Formula & Space group & System & Method & Remark & Result & measured \\
\hline
thortveitite-type Sc2Ge2O7 & C2/m & - & BEEF-vdW & - & onset of strong absorption (10 per μm) 4.700 eV; reflectance at 589 nm 11.32 %; refractive index at 589 nm 2.014; extinction coefficient at 589 nm 0.000; refractive index at 193 nm 2.245; extinction coefficient at 193 nm 1.049 & refractive index 1.847 \\
BaP3 & P21/c & - & r2SCAN & - & onset of strong absorption (10 per μm) 2.086 eV; reflectance at 589 nm 36.74 %; refractive index at 589 nm 4.008; extinction coefficient at 589 nm 0.515; refractive index at 193 nm 1.894; extinction coefficient at 193 nm 2.046 & - \\
CuGaO2 & Pna21 & -0.8% uniaxial strain along [001] & CAM-B3LYP & - & onset of strong absorption (10 per μm) 4.611 eV; reflectance at 589 nm 9.592 %; refractive index at 589 nm 1.897; extinction coefficient at 589 nm 0.000; refractive index at 193 nm 2.061; extinction coefficient at 193 nm 0.457 & - \\
In4AlP4Sb & Imm2, orthorhombic & at a pressure of 4 GPa & HSE06 & - & onset of strong absorption (10 per μm) 2.749 eV; reflectance at 589 nm 29.83 %; refractive index at 589 nm 3.396; extinction coefficient at 193 nm 2.807 & - \\
ordered Mo0.75W0.25Se3 & Cm, monoclinic & - & LC-ωPBE & - & onset of strong absorption (10 per μm) 5.047 eV; reflectance at 589 nm 20.09 %; refractive index at 589 nm 2.625; extinction coefficient at 589 nm 0.000; refractive index at 193 nm 3.687; extinction coefficient at 193 nm 2.140 & - \\
Ca6W2N6O & R-3 & at 3 GPa & DD-r²SCANH & - & onset of strong absorption (10 per μm) 2.844 eV; reflectance at 589 nm 19.47 %; refractive index at 589 nm 2.579; extinction coefficient at 589 nm 0.000; refractive index at 193 nm 2.488; extinction coefficient at 193 nm 1.220 & - \\
TiS2O6 & P-3m1, trigonal & - & HSE06+D3(BJ) & - & onset of strong absorption (10 per μm) 4.025 eV; reflectance at 589 nm 12.66 %; refractive index at 589 nm 2.105; extinction coefficient at 589 nm 0.000; refractive index at 193 nm 1.066; extinction coefficient at 193 nm 1.788 & - \\
NaGaTe2 & P-4m2, tetragonal & - & mBEEF & - & onset of strong absorption (10 per μm) 2.666 eV; reflectance at 589 nm 21.81 %; refractive index at 589 nm 2.743; extinction coefficient at 589 nm 0.150; refractive index at 193 nm 2.134; extinction coefficient at 193 nm 1.969 & - \\
anorpiment (As2S3) & P-1 & at 0.5 GPa & HSE06+D3(BJ) & - & onset of strong absorption (10 per μm) 3.266 eV; reflectance at 589 nm 22.42 %; refractive index at 589 nm 2.799; extinction coefficient at 589 nm 0.000; refractive index at 193 nm 2.364; extinction coefficient at 193 nm 1.962 & As2S3 (amorphous) at ambient pressure: refractive index 2.4 (infrared) \\
Sr2CrTaO6 & I4/m, tetragonal & - & PBEsol & not the ground state & onset of strong absorption (10 per μm) 2.866 eV; reflectance at 589 nm 20.77 %; refractive index at 589 nm 2.674; extinction coefficient at 589 nm 0.041; refractive index at 193 nm 1.881; extinction coefficient at 193 nm 1.377 & - \\
YAlO2S & P4mm, tetragonal & (001)-plane biaxial strain: -3.6% & r2SCAN & - & onset of strong absorption (10 per μm) 4.713 eV; reflectance at 589 nm 13.80 %; refractive index at 589 nm 2.182; extinction coefficient at 589 nm 0.000; refractive index at 193 nm 2.869; extinction coefficient at 193 nm 0.961 & - \\
YLuTa2N4O2 & Fmm2, orthorhombic & - & r²SCAN+rVV10 & - & onset of strong absorption (10 per μm) 2.014 eV; reflectance at 589 nm 31.84 %; refractive index at 589 nm 3.496; extinction coefficient at 589 nm 0.548; refractive index at 193 nm 2.112; extinction coefficient at 193 nm 1.494 & - \\
coesite (SiO2) & - & (100)-plane biaxial strain: -2% & HSE06 & - & onset of strong absorption (10 per μm) 9.470 eV; reflectance at 589 nm 4.738 %; refractive index at 589 nm 1.556; extinction coefficient at 589 nm 0.000; refractive index at 193 nm 1.655; extinction coefficient at 193 nm 0.000 & unstrained SiO2 (coesite, C2/c): refractive index 1.59 (at 589 nm, mean index) \\
Sr2TeI2 & P-3m1, trigonal & - & MVS & - & onset of strong absorption (10 per μm) 4.032 eV; reflectance at 589 nm 11.96 %; refractive index at 589 nm 2.058; extinction coefficient at 589 nm 0.000; refractive index at 193 nm 2.550; extinction coefficient at 193 nm 1.232 & - \\
YScCO & P63mc, hexagonal & same cell size and shape as YAlCO & PBEsol & - & onset of strong absorption (10 per μm) 1.796 eV; reflectance at 589 nm 34.59 %; refractive index at 589 nm 3.675; extinction coefficient at 589 nm 0.787; refractive index at 193 nm 2.264; extinction coefficient at 193 nm 1.116 & - \\
K2CdGeSe4 & I-4, tetragonal & - & GW (G0W0@r²SCAN) & - & onset of strong absorption (10 per μm) 3.725 eV; reflectance at 589 nm 15.19 %; refractive index at 589 nm 2.277; extinction coefficient at 589 nm 0.000; refractive index at 193 nm 2.469; extinction coefficient at 193 nm 1.268 & - \\
CO2 & R-3m & - & r²SCAN+rVV10 & - & onset of strong absorption (10 per μm) 8.404 eV; reflectance at 589 nm 4.969 %; refractive index at 589 nm 1.574; extinction coefficient at 589 nm 0.000; refractive index at 193 nm 1.810; extinction coefficient at 193 nm 0.000 & CO2 (solid, Pa-3): refractive index 1.41 (at 589 nm) \\
KRhGeS4 & Imma & - & HSE06 & - & onset of strong absorption (10 per μm) 2.148 eV; reflectance at 589 nm 32.58 %; refractive index at 589 nm 3.604; extinction coefficient at 589 nm 0.430; refractive index at 193 nm 1.802; extinction coefficient at 193 nm 1.618 & - \\
SrAsH & R3m, rhombohedral & (0001)-plane biaxial strain: +0.75% & PBEsol & - & onset of strong absorption (10 per μm) 1.692 eV; reflectance at 589 nm 33.72 %; refractive index at 589 nm 3.496; extinction coefficient at 589 nm 0.941; refractive index at 193 nm 1.696; extinction coefficient at 193 nm 1.927 & - \\
CH6N3O4Re & P-1, triclinic & at a pressure of 6 GPa & HSE06+D3(BJ) & - & onset of strong absorption (10 per μm) 5.423 eV; reflectance at 589 nm 10.56 %; refractive index at 589 nm 1.963; extinction coefficient at 589 nm 0.000; refractive index at 193 nm 1.889; extinction coefficient at 193 nm 1.057 & - \\
In2Al6Sb5As3 & P3m1 & - & r2SCAN & - & onset of strong absorption (10 per μm) 2.459 eV; reflectance at 589 nm 34.03 %; refractive index at 589 nm 3.787; extinction coefficient at 589 nm 0.220; extinction coefficient at 193 nm 2.387 & - \\
CaSn2S3 & P-3m1, trigonal & at a pressure of 1.5 GPa & HSE06 & - & onset of strong absorption (10 per μm) 2.334 eV; reflectance at 589 nm 34.09 %; refractive index at 589 nm 3.789; extinction coefficient at 589 nm 0.241; refractive index at 193 nm 1.264; extinction coefficient at 193 nm 2.331 & - \\
N & Immm & at 3 GPa & TASK & - & onset of strong absorption (10 per μm) 8.904 eV; reflectance at 589 nm 3.395 %; refractive index at 589 nm 1.452; extinction coefficient at 589 nm 0.000; refractive index at 193 nm 1.577; extinction coefficient at 193 nm 0.000 & N2 (solid) at ambient pressure: refractive index 1.22 (at 488 nm, 60 K) \\
InSnO3 & P-31m & -1.6% biaxial strain in the (0001) plane & mTASK & - & onset of strong absorption (10 per μm) 3.822 eV; reflectance at 589 nm 9.901 %; refractive index at 589 nm 1.918; extinction coefficient at 589 nm 0.000; refractive index at 193 nm 1.873; extinction coefficient at 193 nm 0.630 & - \\
MgTe & P42/mnm, tetragonal & +1% strain applied along the [100] axis & PBEsol & - & onset of strong absorption (10 per μm) 3.309 eV; reflectance at 589 nm 21.02 %; refractive index at 589 nm 2.694; extinction coefficient at 589 nm 0.000; refractive index at 193 nm 1.421; extinction coefficient at 193 nm 2.334 & - \\
Zr2N2Te & Immm, orthorhombic & (001)-plane biaxial strain: +1% & AM05 & - & onset of strong absorption (10 per μm) 2.193 eV; reflectance at 589 nm 38.11 %; refractive index at 589 nm 4.199; extinction coefficient at 589 nm 0.330; refractive index at 193 nm 2.143; extinction coefficient at 193 nm 1.761 & - \\
LaScOS2 & P4/nmm, tetragonal & same cell size and shape as LaScOSe2 & TASK & - & onset of strong absorption (10 per μm) 3.244 eV; reflectance at 589 nm 17.63 %; refractive index at 589 nm 2.447; extinction coefficient at 589 nm 0.010; refractive index at 193 nm 1.800; extinction coefficient at 193 nm 0.857 & - \\
TlRbSn2O3 & R-3m & on the lattice of CsRbSn2O3 & r2SCAN & - & onset of strong absorption (10 per μm) 1.928 eV; reflectance at 589 nm 31.09 %; refractive index at 589 nm 3.155; extinction coefficient at 589 nm 1.025; refractive index at 193 nm 1.505; extinction coefficient at 193 nm 0.956 & - \\
BeO & P42/mnm, tetragonal & (100)-plane biaxial strain: +3% & mBEEF & - & onset of strong absorption (10 per μm) 8.722 eV; reflectance at 589 nm 6.069 %; refractive index at 589 nm 1.654; extinction coefficient at 589 nm 0.000; refractive index at 193 nm 1.781; extinction coefficient at 193 nm 0.000 & unstrained BeO (P63mc): refractive index 1.716 (powder, fired at 1300 C) \\
Al2GeS & I-42d, tetragonal & at a pressure of 2 GPa & TASK & - & onset of strong absorption (10 per μm) 3.173 eV; reflectance at 589 nm 24.63 %; refractive index at 589 nm 2.970; extinction coefficient at 589 nm 0.000; refractive index at 193 nm 1.955; extinction coefficient at 193 nm 2.248 & - \\
wurtzite-derived ZnSiN2 & - & - & DD-RSH-CAM & - & onset of strong absorption (10 per μm) 6.763 eV; reflectance at 589 nm 11.86 %; refractive index at 589 nm 2.051; extinction coefficient at 589 nm 0.000; refractive index at 193 nm 2.503; extinction coefficient at 193 nm 0.122 & ZnSiN2 (Pna21): refractive index 2.179 (film, at 676.4 nm, in the basal plane, TE min guided mode, assumed to be n_x) \\
spinel Ge3N4 & - & (110)-plane biaxial strain: -2.4% & r2SCAN & - & onset of strong absorption (10 per μm) 4.578 eV; reflectance at 589 nm 18.54 %; refractive index at 589 nm 2.513; extinction coefficient at 589 nm 0.000; refractive index at 193 nm 3.117; extinction coefficient at 193 nm 0.815 & unstrained Ge3N4 (Fd-3m): refractive index 2.4 (Brillouin scattering combined with laser ultrasonics) \\